DFT results

When WMoSe4 (P-6m2, hexagonal) is calculated with PET-MAD-S 1.6+D3(BJ) (machine-learned potential), the volume is 20.8 Å³ per atom.
When hcp Ag (started as hcp) is calculated with DFT (LDA), the volume is 16.1 Å³ per atom. Experiment gives Ag (P63/mmc) a volume of 17.81 Å³/atom (diffraction).
We ran PET-MAD-S 1.6 (machine-learned potential) on Ti5C2N3 (R-3m, rhombohedral) and found that its volume is 9.8 Å³ per atom.
We ran DFT-PBEsol on SnSi4Ge5 (I-4m2, tetragonal) (-1.2% biaxial strain in the (001) plane) and found that its volume is 22.5 Å³ per atom.
When CeCu3GaAl (P2/m, monoclinic) (+1.2% biaxial strain in the (010) plane) is calculated with PET-OMat-S (machine-learned potential), the volume is 16.5 Å³ per atom.
We ran PET-MAD-S 1.6 (machine-learned potential) on ScHfH4 (R-3m, rhombohedral) and found that its volume is 8.8 Å³ per atom.
When ScYO3 (R3c) is calculated with PW91, the volume is 13.0 Å³ per atom.
We ran DFT-r2SCAN on pyrite-type RuS2 (Pa-3) (-0.75% biaxial strain in the (001) plane) and found that its volume is 14.7 Å³ per atom. In the lab, unstrained RuS2 (Pa-3) shows a volume of 14.72 Å³/atom (diffraction).
We ran GFN1-xTB (tight binding) on W2SSe3 (P3m1, trigonal) and found that its volume is 18.3 Å³ per atom.
We ran LAK on Na2IBr (P4/mmm, tetragonal) and found that its volume is 30.4 Å³ per atom.
When In2Ag3Sn2 (C2/m, monoclinic) is calculated with DFT-PBE, the volume is 22.9 Å³ per atom.
We ran GFN1-xTB (tight binding) on In2Ga3AlN6 (Pm, monoclinic) (+0.75% biaxial strain in the (001) plane) and found that its volume is 14.4 Å³ per atom.
We ran DFT-r2SCAN on RuGe2 (Cmce, orthorhombic) (-2% biaxial strain in the (001) plane) and found that its volume is 16.0 Å³ per atom.
When In2O (Pn-3m, cubic) is calculated with revPBE, the volume is 23.5 Å³ per atom.
When LaYRu6Si4 (Pmmm, orthorhombic) (-2% biaxial strain in the (010) plane) is calculated with PET-OMat-S (machine-learned potential), the volume is 16.2 Å³ per atom.
When InSbSe3 (Cm) (at 0.5 GPa) is calculated with PBE+D3 (remark: doubtful: it relaxed to a cell whose proportions differ from the given one's by over 8%), the volume is 31.7 Å³ per atom.
When MgSc2S4 (Fd-3m, cubic) (started as Fd-3m) is calculated with DFT (LDA), the volume is 20.5 Å³ per atom. When it is measured, the volume is 21.43 Å³/atom (diffraction).
We ran DFT (LDA) on In2GaAlP4 (P-4m2) and found that its volume is 22.2 Å³ per atom.
We ran PBE+U on Cu3MnFe2O6 (P-1, triclinic) and found that its volume is 10.8 Å³ per atom.
We ran DFT (LDA) on B3PAsSb (P3m1, trigonal) and found that its volume is 14.1 Å³ per atom.
When chalcopyrite ZnGeP2 (I-42d, tetragonal) (+1.5% uniaxial strain along [001]) is calculated with DFT-PBEsol, the volume is 19.8 Å³ per atom. Experiment gives unstrained ZnGeP2 (I-42d) a volume of 20.05 Å³/atom (diffraction).
When MgCu2SnTe4 (I-4, tetragonal) is calculated with DFT-PBEsol, the volume is 29.2 Å³ per atom.
When LaFe5Ga (Pnma) is calculated with DFT-PBE, the volume is 15.0 Å³ per atom.
When HfZrSnS6 (P3m1, trigonal) is calculated with DFT-PBE, the volume is 21.8 Å³ per atom.